Computed values

Formula & Space group & Case & Functional & Remark & Result & measured \\
\hline
PbGeCSi & R3m, #160 & - & revPBE & - & softest optical mode frequency at q = 0 (negative if unstable) 36.77 cm-1 & - \\
Al5Co3 & Im-3m & - & MACE-MPA-0 (machine-learned potential) & - & softest optical mode frequency at q = 0 (negative if unstable) -114.6 cm-1 & - \\
RhNiAl$_{2}$ & P4/mmm, #123 & -3.6% biaxial strain parallel to (001) & PBE & - & softest optical mode frequency at q = 0 (negative if unstable) 149.2 cm-1 & - \\
HfTiO4 & I-4m2 & -2.4% biaxial strain in the (001) plane, other dimensions held & MACE-MPA-0 (machine-learned potential) & - & softest optical mode frequency at q = 0 (negative if unstable) 42.98 cm-1 & - \\
WO3 & Cmcm & - & revPBE & - & softest optical mode frequency at q = 0 (negative if unstable) 73.47 cm-1 & - \\
cubic antiperovskite Li$_{3}$OCl & - & +2.25% biaxial strain parallel to (111) & PBEsol & - & softest optical mode frequency at q = 0 (negative if unstable) 126.4 cm-1; average ε$_{∞}$ 3.215 & - \\
AlCu & P-6m2, #187 & +0.8% biaxial strain parallel to (0001) & vdW-DF2 & - & softest optical mode frequency at q = 0 (negative if unstable) 143.2 cm-1 & - \\
ordered Ge$_{0.5}$Si$_{0.5}$C & P3m1, #156 & +3.6% equibiaxial strain in (11-20), other strain components zero & GFN1-xTB (tight binding) & - & softest optical mode frequency at q = 0 (negative if unstable) 184.0 cm-1 & - \\
cuprite (Cu$_{2}$O) & - & +1.5% uniaxial deformation along [001], cell otherwise fixed & LDA+U & - & softest optical mode frequency at q = 0 (negative if unstable) 58.05 cm-1 & - \\
GeBi2Te4 & - & sheet, +1% biaxial strain in its plane & PBEsol & - & softest optical mode frequency at q = 0 (negative if unstable) 31.36 cm-1 & - \\
Pt3Bi2 & P-3m1 & - & PBEsol & - & softest optical mode frequency at q = 0 (negative if unstable) 58.82 cm-1 & - \\
CuZn$_{2}$GaS$_{4}$ & I-42m, #121 & - & PBEsol & - & softest optical mode frequency at q = 0 (negative if unstable) 87.62 cm-1; average ε$_{∞}$ 7.181; mean long-wavelength refractive index 2.680 & - \\
Zn2STe & R3m & +1.6% biaxial strain in the (0001) plane & Stillinger-Weber (force field) & - & softest optical mode frequency at q = 0 (negative if unstable) 84.65 cm-1 & - \\
GdPd$_{2}$P$_{2}$ & I4/mmm, #139 & - & PET-OMat-S (machine-learned potential) & - & softest optical mode frequency at q = 0 (negative if unstable) 61.90 cm-1 & - \\
Ir2WTiO8 & Pm & - & CHGNet 0.3.0 (machine-learned potential) & - & softest optical mode frequency at q = 0 (negative if unstable) -106.9 cm-1 & - \\
AlCoPtNi & Pmm2 & - & PET-OMat-S (machine-learned potential) & - & softest optical mode frequency at q = 0 (negative if unstable) 125.5 cm-1 & - \\
NaTiNI & R3m & - & PET-OMat-S (machine-learned potential) & - & softest optical mode frequency at q = 0 (negative if unstable) 76.81 cm-1 & - \\
ordered Si$_{0.5}$Ge$_{0.5}$ & Ama2, #40 & uniaxial [100] strain of +0.8% & Tersoff (force field) & - & softest optical mode frequency at q = 0 (negative if unstable) 124.8 cm-1 & - \\
Sr2HfRuO6 & I4/m & - & MACE-MPA-0 (machine-learned potential) & - & softest optical mode frequency at q = 0 (negative if unstable) -36.14 cm-1 & - \\
Na$_{4}$B$_{2}$O$_{5}$ & C2/c, #15 & +2% biaxial strain parallel to (100) & PBE & - & softest optical mode frequency at q = 0 (negative if unstable) 72.83 cm-1; average ε$_{∞}$ 2.423; mean long-wavelength refractive index 1.557 & - \\
Ru$_{2}$AsS & Pmm2, #25 & - & SevenNet-0 (machine-learned potential) & doubtful: it relaxed to a cell whose proportions differ from the given one's by over 8% & softest optical mode frequency at q = 0 (negative if unstable) -58.96 cm-1 & - \\
Na2Bi2Te3Se & Imm2 & - & MACE-MPA-0 (machine-learned potential) & - & softest optical mode frequency at q = 0 (negative if unstable) -87.60 cm-1 & - \\
ordered PbZr$_{0.5}$Ti$_{0.5}$O$_{3}$ & P4mm, #99 & - & PBEsol & - & softest optical mode frequency at q = 0 (negative if unstable) 40.32 cm-1; average ε$_{∞}$ 6.542; mean long-wavelength refractive index 2.558; refractive index difference n$_{e}$ − n$_{o}$ -0.085 & PbZr0.5Ti0.5O3 (alloy, P4mm): refractive index = 2.54 (film, ellipsometry at 633 nm); PbZr0.5Ti0.5O3 (perovskite, P4mm): electronic permittivity = 5.64 (film, spectroscopic ellipsometry) \\
wurtzite GaSb & P63mc & +1% biaxial strain in the (10-10) plane & PET-OMat-S (machine-learned potential) & - & softest optical mode frequency at q = 0 (negative if unstable) 40.09 cm-1 & - \\